Computed values

With DFT-PBEsol, we obtain for Ti2Ru4AgAl3 in P4mm, No. 99 a density of 8.069 g/cm³, a mean distance to the nearest neighbour of 2.585 Å, a lattice constant a of 3.039 Å, a lattice constant c of 15.35 Å and a mean distance from the Ag site to its 14 nearest neighbours of 2.942 Å.
Calculations on PbCdS2 in R3m, No. 160 with DFT-PBE yield a density of 5.208 g/cm³, a mean distance to the nearest neighbour of 2.665 Å, a lattice constant a of 4.253 Å, a lattice constant c of 46.86 Å and a mean distance from the S site to its first shell of neighbours of 2.703 Å.
With DFT-PBEsol, we obtain for Pb2HfSnO6 in I4mm, No. 107 a density of 9.683 g/cm³, a mean distance to the nearest neighbour of 2.140 Å, a lattice constant a of 5.793 Å, a lattice constant c of 8.254 Å and a mean distance from the Sn site to its 6 nearest neighbours of 2.059 Å.
Calculations on As2Se5 in Fdd2 with DFT-PBEsol yield a density of 4.403 g/cm³, a mean distance to the nearest neighbour of 2.373 Å, a lattice constant a of 10.18 Å, a lattice constant b of 22.82 Å, a lattice constant c of 7.073 Å and a mean distance from the As site to its 4 nearest neighbours of 2.657 Å. Experiment gives As2Se5 (amorphous, glass) a density of 4.53 g/cm³.
Calculations on Zr2S2SeTe in Pm, No. 6 with PBE+D3(BJ) yield a density of 5.164 g/cm³, a mean distance to the nearest neighbour of 2.605 Å, a lattice constant a of 6.297 Å, a lattice constant b of 3.613 Å, a lattice constant c of 12.82 Å and a β of the conventional cell of 92.16 °.
With DFT-r2SCAN, we obtain for K5LiSe3 in P-62m, No. 189 a density of 2.297 g/cm³, a mean distance to the nearest neighbour of 2.933 Å, a lattice constant a of 8.734 Å, a lattice constant c of 4.806 Å and a mean distance from the Li site to its 3 nearest neighbours of 2.483 Å.
With DFT (LDA), we obtain for IrNiSi in F-43m, No. 216 a density of 11.44 g/cm³, a mean distance to the nearest neighbour of 2.361 Å, a lattice constant a of 5.452 Å and a mean distance from the Ir site to its 4 nearest neighbours of 2.361 Å.
Calculations on TiTaWAl9 in Fmm2, No. 42 with DFT-PBE yield a density of 5.818 g/cm³, a mean distance to the nearest neighbour of 2.696 Å, a lattice constant a of 5.420 Å, a lattice constant b of 8.493 Å, a lattice constant c of 16.26 Å and a mean distance from the W site to its 12 nearest neighbours of 2.810 Å.
With DFT-PBEsol, we obtain for hexagonal zinc monosulfide a density of 4.199 g/cm³, a mean distance to the nearest neighbour of 2.321 Å, a lattice constant a of 3.785 Å, a lattice constant c of 6.212 Å and a mean distance from the S site to its 4 nearest neighbours of 2.322 Å. Measurements on it find a density of 4.09 g/cm³ (wurtzite 2H, X-ray density) and a = 3.811, c = 6.234 Å (wurtzite, 300 K).
Calculations on TaVSe5 in Cmmm, No. 65 with DFT-r2SCAN yield a density of 4.030 g/cm³, a mean distance to the nearest neighbour of 2.367 Å, a lattice constant a of 9.467 Å, a lattice constant b of 11.67 Å, a lattice constant c of 9.354 Å and a mean distance from the Se site to its 2 nearest neighbours of 2.406 Å.
With DFT-PBEsol, we obtain for LiNbO3-type ZnSnO3 in R3c a density of 6.811 g/cm³, a mean distance to the nearest neighbour of 2.009 Å, a lattice constant a of 5.287 Å, a lattice constant c of 14.03 Å and a shortest distance from Sn to another atom of 2.052 Å. Experiment gives it a = 5.262, c = 14.003 Å (powder).
Calculations on HgZnTe2 in P6_3mc, No. 186 with DFT-r2SCAN yield a density of 6.782 g/cm³, a mean distance to the nearest neighbour of 2.698 Å, a lattice constant a of 4.475 Å, a lattice constant c of 14.72 Å and a mean distance from the Te site to its 4 nearest neighbours of 2.750 Å.
Calculations on AgCuAl2 in P-3m1, No. 164 with DFT-PBEsol yield a density of 5.638 g/cm³, a mean distance to the nearest neighbour of 2.514 Å, a lattice constant a of 3.803 Å, a lattice constant c of 5.299 Å and a mean distance from the Ag site to its 8 nearest neighbours of 2.666 Å.
Calculations on K2AgGaF6 in Fm-3m, No. 225 with DFT-PBEsol yield a density of 3.935 g/cm³ and a lattice constant a of 8.546 Å.
With DFT-PBE, we obtain for gahnite (zinc aluminate) (-3% (001) biaxial strain) a density of 4.585 g/cm³, a mean distance to the nearest neighbour of 1.907 Å, a shortest distance from O to its first shell of neighbours of 1.899 Å, a longest distance from O to its first shell of neighbours of 1.957 Å and a strain normal to the (001) plane of 3.238 %. As measured, unstrained ZnAl2O4 (gahnite, Fd-3m) has a density of 4.62 g/cm³ (298 K).
Calculations on iron ditelluride (FeTe2) in P6_3/mmc, No. 194 with rev-vdW-DF2 yield a density of 7.308 g/cm³, a mean distance to the nearest neighbour of 2.606 Å, a lattice constant a of 3.592 Å, a lattice constant c of 12.65 Å and a shortest distance from Fe to another atom of 2.606 Å. Measurements on FeTe2 (marcasite, Pnnm) find a density of 8.07 g/cm³ (from X-ray cell).
Calculations on AgNi3Al4 in P4/mmm, No. 123 with DFT-r2SCAN yield a density of 6.357 g/cm³, a mean distance to the nearest neighbour of 2.513 Å, a lattice constant a of 2.867 Å, a lattice constant c of 12.46 Å and a mean distance from the Ag site to its 14 nearest neighbours of 2.911 Å.
With r2SCAN+D3(BJ), we obtain for ZnSeCl in P2_1/m, No. 11 a density of 4.611 g/cm³, a mean distance to the nearest neighbour of 2.365 Å, a lattice constant a of 3.899 Å, a lattice constant b of 5.085 Å, a lattice constant c of 6.554 Å and a β of the conventional cell of 94.71 °.
Calculations on otavite (cadmium(II) carbonate) in R-3c, No. 167 with DFT-PBEsol yield a density of 4.983 g/cm³, a mean distance to the nearest neighbour of 1.495 Å, a lattice constant a of 4.960 Å, a lattice constant c of 16.18 Å and a mean distance from the Cd site to its 6 nearest neighbours of 2.296 Å. As measured, it has a density of 5.0265 g/cm³ (calcite type (otavite), 299 K, X-ray diffraction) and a = 4.923, c = 16.287 Å (calcite type).
Calculations on VPb3 in Pm-3n with DFT-PBEsol yield a density of 10.83 g/cm³, a mean distance to the nearest neighbour of 3.041 Å, a lattice constant a of 5.907 Å and a mean distance from the Pb site to its 14 nearest neighbours of 3.433 Å.
Calculations on IrPtAl2 in P4/mmm with DFT-PBE yield a density of 12.84 g/cm³, a mean distance to the nearest neighbour of 2.638 Å, a lattice constant a of 2.900 Å, a lattice constant c of 6.789 Å and a mean distance from the Pt site to its 8 nearest neighbours of 2.711 Å.
With DFT-PBE, we obtain for CoCuSn2 in Pnnm a density of 8.291 g/cm³, a mean distance to the nearest neighbour of 2.584 Å, a lattice constant a of 5.076 Å, a lattice constant b of 7.124 Å, a lattice constant c of 3.987 Å and a mean distance from the Co site to its 8 nearest neighbours of 2.624 Å.
Calculations on InGaNSb in P3m1 with DFT-r2SCAN yield a density of 6.126 g/cm³, a mean distance to the nearest neighbour of 2.192 Å, a lattice constant a of 3.905 Å, a lattice constant c of 6.573 Å and a mean distance from the Ga site to its first shell of neighbours of 1.941 Å.
With DFT-PBEsol, we obtain for CSi4 in C2/m, No. 12 a density of 2.641 g/cm³, a mean distance to the nearest neighbour of 2.025 Å, a lattice constant a of 11.56 Å, a lattice constant b of 3.495 Å, a lattice constant c of 8.805 Å and a β of the conventional cell of 118.5 °.
Calculations on VWMo2S8 in P-6m2, No. 187 with PBE+D3(BJ) yield a density of 5.528 g/cm³, a mean distance to the nearest neighbour of 2.388 Å, a lattice constant a of 3.149 Å, a lattice constant c of 23.90 Å and a mean distance from the V site to its 6 nearest neighbours of 2.348 Å.
Calculations on SnSi7 in P-43m (-0.5% biaxial strain in the (001) plane) with DFT-PBE yield a density of 2.974 g/cm³, a mean distance to the nearest neighbour of 2.410 Å, a shortest distance from Sn to its first shell of neighbours of 2.542 Å, a longest distance from Sn to its first shell of neighbours of 2.542 Å and a strain normal to the (001) plane of 0.384 %.
With DFT-PBEsol, we obtain for Co3Pt4Sn4 in P3m1, No. 156 a density of 13.51 g/cm³, a mean distance to the nearest neighbour of 2.579 Å, a lattice constant a of 4.333 Å, a lattice constant c of 10.82 Å and a mean distance from the Pt site to its first shell of neighbours of 2.826 Å.
Calculations on Au2ZnSnS4 in I-4, No. 82 with DFT-r2SCAN yield a density of 6.505 g/cm³, a mean distance to the nearest neighbour of 2.395 Å, a lattice constant a of 5.717 Å, a lattice constant c of 11.03 Å and a mean distance from the Au site to its 4 nearest neighbours of 2.507 Å.
With DFT-r2SCAN, we obtain for WTi3 in R-3m a density of 8.272 g/cm³, a mean distance to the nearest neighbour of 2.766 Å, a lattice constant a of 9.072 Å, a lattice constant c of 2.766 Å and a mean distance from the Ti site to its 8 nearest neighbours of 2.774 Å.
Calculations on V2SiGe3 in Amm2, No. 38 with DFT-PBE yield a density of 6.688 g/cm³, a mean distance to the nearest neighbour of 2.634 Å, a lattice constant a of 4.598 Å, a lattice constant b of 4.601 Å, a lattice constant c of 8.167 Å and a mean distance from the V site to its 10 nearest neighbours of 2.674 Å.
Calculations on CdMnS2 in R3m, No. 160 with DFT-PBEsol (remark: not the ground state) yield a density of 4.200 g/cm³, a mean distance to the nearest neighbour of 2.415 Å, a lattice constant a of 4.027 Å, a lattice constant c of 19.55 Å and a shortest distance from Cd to another atom of 2.510 Å.
With PBE+D3(BJ), we obtain for SnSTe in R3m, No. 160 a density of 6.010 g/cm³, a mean distance to the nearest neighbour of 2.823 Å, a lattice constant a of 3.552 Å, a lattice constant c of 21.12 Å and a mean distance from the Sn site to its 6 nearest neighbours of 2.938 Å.